DFT-r2SCAN run on InN (indium nitride) finished: v_L = 5.61 km/s, shear wave velocity = 2.88 km/s, θ_Debye = 383 K; vs experiment: Debye temperature = 660 K (wurtzite, calorimetric, calorimetry)
vdW-DF2 run on hcp dysprosium finished: v_L = 2.97 km/s, shear wave velocity = 1.69 km/s, θ_Debye = 174 K; vs experiment: longitudinal speed of sound = 2.96 km/s (298 K), transverse speed of sound = 1.7 km/s, Debye temperature = 179 K (limiting value at 0 K; ultrasonic or calorimetric, not stated which)
revTPSS run on rocksalt lead telluride (space group Fm-3m, #225) finished: v_L = 3.04 km/s, shear wave velocity = 1.76 km/s, θ_Debye = 168 K; vs experiment: longitudinal speed of sound = 2.91 km/s (300 K, ultrasonic pulse-echo), transverse speed of sound = 1610 m/s (rock-salt, ultrasonic), Debye temperature = 136 K (from elastic constants, ultrasonic wave velocity)
OFR2 run on palladosilicide (palladium silicide) finished: v_L = 5.30 km/s, shear wave velocity = 2.38 km/s, θ_Debye = 324 K; vs experiment: Debye temperature = 337 K (calorimetric, low-temperature specific heat)
DFT-r2SCAN run on CsH2PO4 (cesium dihydrogen phosphate) (space group P21/m, #11) finished: v_L = 3.45 km/s, shear wave velocity = 1.83 km/s, θ_Debye = 239 K
DFT-PBE run on LuCo3B2 (space group P6/mmm, #191) finished: v_L = 6.34 km/s, shear wave velocity = 3.67 km/s, θ_Debye = 550 K; vs experiment: Debye temperature = 476 K (calorimetric, specific heat)
OFR2 run on IrSb3 (iridium triantimonide) (space group Im-3, #204) finished: v_L = 4.65 km/s, shear wave velocity = 2.68 km/s, θ_Debye = 303 K; vs experiment: longitudinal speed of sound = 4675 m/s (skutterudite, 298 K, ultrasonic), transverse speed of sound = 2717 m/s (skutterudite, 298 K, ultrasonic), Debye temperature = 303 K (skutterudite)
vdW-DF2 run on B1 rubidium iodide finished: v_L = 2.37 km/s, shear wave velocity = 1.29 km/s, θ_Debye = 107 K; vs experiment: longitudinal speed of sound = 2.24 km/s (298 K), transverse speed of sound = 1.16 km/s (B1, polycrystal), Debye temperature = 103 K (from elastic constants)
DFT-PBEsol run on cubic Laves phase HfV2 finished: v_L = 4.02 km/s, shear wave velocity = 0.572 km/s, θ_Debye = 77.1 K; vs experiment: Debye temperature = 187 K (Laves phase, calorimetric)
DFT (LDA) run on spinel mercury chromium selenide finished: v_L = 4.07 km/s, shear wave velocity = 1.89 km/s, θ_Debye = 229 K; vs experiment: Debye temperature = 540 K (spinel, high temperature range)
RPBE run on YNiC2 (space group Amm2, #38) finished: v_L = 6.82 km/s, shear wave velocity = 3.98 km/s, θ_Debye = 561 K; vs experiment: YNiC2 (Cm): Debye temperature = 620 K (polycrystal, calorimetric, relaxation calorimetry)
revPBE+D3 run on V (space group Im-3m) finished: v_L = 6.24 km/s, shear wave velocity = 2.51 km/s, θ_Debye = 356 K; vs experiment: longitudinal speed of sound = 6023 m/s (293 K), transverse speed of sound = 2.756 km/s (bcc, polycrystal, powder-sintered, textured), Debye temperature = 380 K (bcc, calorimetric)
DFT-PBE run on double perovskite barium nickel tungstate finished: v_L = 5.30 km/s, shear wave velocity = 2.91 km/s, θ_Debye = 404 K
BEEF-vdW run on α-CsCl (space group Pm-3m) finished: v_L = 2.46 km/s, shear wave velocity = 1.37 km/s, θ_Debye = 128 K; vs experiment: longitudinal speed of sound = 2.809 km/s (CsCl type, 298 K, Hill average from single-crystal constants, ultrasonic pulse), transverse speed of sound = 1.586 km/s (CsCl type, 298 K, Hill average from single-crystal constants, ultrasonic pulse), Debye temperature = 176 K (CsCl type, 298 K)
vdW-DF2 run on face-centered cubic lead finished: v_L = 2.11 km/s, shear wave velocity = 0.935 km/s, θ_Debye = 94.1 K; vs experiment: longitudinal speed of sound = 1960 m/s, or 1.96 km/s (bulk material), transverse speed of sound = 690 m/s (polycrystal, 293 K, isotropic, unbounded solid), Debye temperature = 105 K (0 K, from elastic constants)
revPBE+D3 run on orpiment (arsenic trisulfide) finished: v_L = 3.92 km/s, shear wave velocity = 2.46 km/s, θ_Debye = 283 K; vs experiment: As2S3 (amorphous): longitudinal speed of sound = 2.6 km/s (298 K), transverse speed of sound = 1.49 km/s (290 K), Debye temperature = 165 K (low-temperature limit)
rVV10 run on BiCuOSe (bismuth copper oxyselenide) (space group P4/nmm, #129) finished: v_L = 3.64 km/s, shear wave velocity = 1.79 km/s, θ_Debye = 225 K; vs experiment: longitudinal speed of sound = 3290 m/s (298 K), transverse speed of sound = 1900 m/s (298 K), Debye temperature = 243 K (298 K, from elastic constants)
r2SCAN+D4 run on YbB6 (ytterbium hexaboride) (space group Pm-3m, #221) finished: v_L = 7.04 km/s, shear wave velocity = 3.98 km/s, θ_Debye = 563 K; vs experiment: Debye temperature = 450 K (diffraction, x-ray)
PBE+D3 run on NdAlGe (space group I41md, #109) finished: v_L = 5.10 km/s, shear wave velocity = 3.07 km/s, θ_Debye = 361 K
BLYP run on cubic perovskite barium iridate finished: v_L = 4.87 km/s, shear wave velocity = 2.38 km/s, θ_Debye = 327 K; vs experiment: BaIrO3 (3C): Debye temperature = 335 K (calorimetric, low-temperature specific heat)
DFT-PBE run on PbTaSe2 (space group P-6m2, #187) finished: v_L = 3.13 km/s, shear wave velocity = 1.58 km/s, θ_Debye = 166 K; vs experiment: Debye temperature = 144 K (single crystal, calorimetric, low-temperature heat capacity)
BLYP run on Ir3Ge7-type molybdenum antimonide finished: v_L = 4.30 km/s, shear wave velocity = 2.35 km/s, θ_Debye = 270 K; vs experiment: Debye temperature = 283 K (polycrystal, calorimetric, relaxation calorimetry)
DFT-PBE run on rhombohedral S (space group R-3) (remark: it relaxed far from the starting structure) finished: v_L = 1.31 km/s, shear wave velocity = 0.796 km/s, θ_Debye = 73.7 K; vs experiment: S (α, orthorhombic, Fddd): Debye temperature = 527 K (298 K)
BLYP run on 1T-CrTe2 (space group P-3m1) finished: v_L = 2.08 km/s, shear wave velocity = 1.08 km/s, θ_Debye = 90.9 K
vdW-DF2 run on pyrite-type nickel diselenide (space group Pa-3, #205) finished: v_L = 3.97 km/s, shear wave velocity = 2.16 km/s, θ_Debye = 262 K; vs experiment: Debye temperature = 297 K (calorimetric, low-temperature limit)
PBE+D3 run on SmCrO3 (samarium chromite) (space group Pnma, #62) finished: v_L = 6.50 km/s, shear wave velocity = 3.52 km/s, θ_Debye = 520 K
SCAN run on A15 Cr3Ir finished: v_L = 5.77 km/s, shear wave velocity = 3.29 km/s, θ_Debye = 466 K; vs experiment: Debye temperature = 449 K (calorimetric, specific heat)
BEEF-vdW run on scheelite calcium tungstate finished: v_L = 4.39 km/s, shear wave velocity = 2.39 km/s, θ_Debye = 329 K; vs experiment: longitudinal speed of sound = 4.553 km/s (tetragonal, 295 K, Hill average of measured adiabatic single-crystal elastic constants), transverse speed of sound = 2.466 km/s (tetragonal, 293 K, Hill average of measured adiabatic single-crystal elastic constants), Debye temperature = 349.5 K (tetragonal, 293 K, from elastic constants, Hill average of single-crystal elastic constants)
vdW-DF3-opt2 run on zincblende cadmium sulfide (space group F-43m, #216) finished: v_L = 4.10 km/s, shear wave velocity = 1.84 km/s, θ_Debye = 207 K; vs experiment: CdS (P63mc): longitudinal speed of sound = 4.47 km/s, transverse speed of sound = 1.79 km/s; CdS (wurtzite, P63mc): Debye temperature = 215 K (calorimetric, low-temperature limit)
DFT-PBEsol run on Heusler LiPd2Ge finished: v_L = 4.54 km/s, shear wave velocity = 1.91 km/s, θ_Debye = 251 K; vs experiment: Debye temperature = 244 K (from the heat capacity's T³ term, on a polycrystal)
revPBE+D3 run on TiRh3 (space group Pm-3m) finished: v_L = 6.52 km/s, shear wave velocity = 3.73 km/s, θ_Debye = 512 K; vs experiment: Debye temperature = 526 K (calorimetric)
revPBE+D3 run on PdIn (space group Pm-3m, #221) finished: v_L = 4.20 km/s, shear wave velocity = 1.90 km/s, θ_Debye = 241 K